[HISS] ScAgZn4 (P63mc): volume = 16.2 Å3/atom
[mBEEF] ZrNiGe (Pnma), +3% [100] uniaxial strain, lateral dimensions fixed: near-Fermi-level density of states (DOS, window half-width ≈ 0.4 eV) = 0.437 states/eV per atom
[r2SCAN] stannite Cu₂CdSnSe₄ (I4̄2m): reflectance (589 nm) = 23.94 %, refractive index at a wavelength of 589 nm = 2.653, k (589 nm) = 0.779, refractive index at a wavelength of 193 nm = 2.172, k (193 nm) = 1.884
[HSE06+D3] cinnabar (HgS), -1.5% (112̄0) biaxial strain: volume = 24.9 Å3/atom [experiment: unstrained HgS (P3221): volume = 23.55 Å³/atom (diffraction)]